Simulation summary

According to r²SCAN+U, antifluorite K$_2$O has a formation energy of -1.22 eV/atom. As measured, it has a formation enthalpy of -363.3 kJ/mol, or -1.255 eV/atom (298 K, Kubaschewski thermochemical tables).
According to r2SCAN, Tm$_2$CO in I4$_1$/amd, no. 141 has a volume of 14.3 Å3/atom.
At the r2SCAN level, Nb$_2$Zr$_3$Ge$_3$B in P6$_3$/mcm, no. 193 shows a calculated bandgap of 0.00 eV.
At the HSE06 level, GaCu$_2$TlSe$_4$ in I-42m, no. 121 shows a volume of 23.9 Å3/atom.
According to PET-MAD, CuPtHf in Cmcm, no. 63 (temperature: 1600) has an average coefficient of linear thermal expansion between 300 K and 1600 K from MD simulations using a universal machine-learning potential of 10.3 ppm/K and a thermal expansion anisotropy (max − min over the cell axes) from 300 K to 1600 K in MD with a universal interatomic potential of 21.2 ppm/K.
According to r2SCAN, OsPaB$_4$ in Cmmm, no. 65 has a density ρ of 12.34 g/cm3, an E$_{coh}$ per atom of 7.15 eV/atom and a D(E$_F$) of 0.35 per eV per atom.
According to r²SCAN+rVV10, Co$_3$NaO$_6$ in Cm, no. 8 has an elastic shear modulus of 39 GPa and an E-modulus of 101 GPa.
At the r²SCAN+rVV10 level, Rb2AgBiCl6 in Fm-3m shows a net spin moment of 0.00 Bohr magnetons per atom.
According to r2SCAN, Bi$_2$Pd$_5$ in C2/m, no. 12 has a net spin moment of 0.00 Bohr magnetons per atom.
At the r2SCAN level, HgMgRb$_2$F$_6$ in P4/mmm, no. 123 shows a density ρ of 5.32 g/cm3, an E$_{compound}$ − E$_{competing}$ phases of 22 meV/atom and an E$_{coh}$ per atom of 3.74 eV/atom.
At the r2SCAN level, Al$_2$MgS$_4$ in I-4, no. 82 shows a density ρ of 2.21 g/cm3 and an E$_{compound}$ − E$_{competing}$ phases of -24 meV/atom.
According to PBE, Al$_{10}$Ho$_3$ in Immm, no. 71 has a bulk elastic modulus of 77 GPa.
According to r2SCAN, AlCo$_2$Fe$_2$ in R-3m, no. 166 has a formation energy of -0.28 eV/atom.
According to HSE06, Ag$_3$NaSe$_2$ in C2/m, no. 12 has a calculated minimum direct band gap of 0.63 eV.
At the r2SCAN level, Sc6Sn2B3 in I4/mmm shows a density ρ of 4.32 g/cm3, an E$_{compound}$ − E$_{competing}$ phases of 324 meV/atom, an E$_{coh}$ per atom of 4.90 eV/atom and a D(E$_F$) of 0.50 per eV per atom.
According to r2SCAN, ScTaVB6 in P6mm has an elastic shear modulus of 242 GPa and an E-modulus of 555 GPa.
At the vdW-DF3-opt2 level, Cu$_2$As$_2$O$_7$ in C2/m, no. 12 shows a calculated bandgap of 0.59 eV.
At the r2SCAN level, Au$_2$CsF$_7$ in Ccce, no. 68 shows a formation energy of -1.56 eV/atom.
At the PBE level, HfOF$_2$ in Pca2$_1$, no. 29 shows a calculated bandgap of 4.79 eV.
According to r2SCAN, NaGeTaO$_5$ in C2/c, no. 15 has an elastic shear modulus of 52.9 GPa and an E-modulus of 133 GPa.
At the HSE06 level, TlIrKH$_7$ in Cm, no. 8 shows a calculated bandgap of 3.55 eV.
According to r2SCAN, CoVAsTe in P3m1, no. 156 has a formation energy of -0.29 eV/atom.
According to r2SCAN, HfCaO$_3$ in R32, no. 155 has a volume of 13.3 Å3/atom.
According to r2SCAN, Rb2AgGaF6 in Fm-3m has a calculated bandgap of 3.05 eV.